Calculated properties

formula; symmetry; system; method; remark; volume [Å³ per atom]; observed
h-BN; P63/mmc; biaxial ε∥ = -1.5%, (0001) plane; rev-vdW-DF2; -; 8.6; unstrained BN (P63/mmc): volume = 9.04 Å³/atom (diffraction)
MoV3O6; R3; under uniaxial strain of +1.2% in the [0001] direction; PBE; doubtful; 10.1; -
MgHg2Zn2S5; Imm2; -; PBEsol; -; 22.5; -
TaSi3C4; Pm; -; rev-vdW-DF2; -; 15.3; -
Al2In4P3As3; Cm; -; PBEsol; -; 24.9; -
Sr2F3Cl; R3m; 2 GPa; MACE-MPA-0 (machine-learned potential); -; 19.7; -
V2Se5; I4/mmm; -; PBE; -; 34.8; -
ZrSiO4; I-4m2; -; r²SCAN+rVV10; -; 11.4; ZrSiO4 (I41/amd): volume = 10.88 Å³/atom (diffraction)
AlGa2InO6; R3; under uniaxial strain of +1% in the [0001] direction; SevenNet-0 (machine-learned potential); -; 10.5; -
SiSSe; P3m1; -; PBE+D3(BJ); -; 19.3; -
NiTiSi2; P4/mmm; under uniaxial strain of +1% in the [001] direction; MACE-MPA-0 (machine-learned potential); -; 12.6; -
Ga4PAs2Sb; Amm2; -; PET-OMat-S (machine-learned potential); -; 24.6; -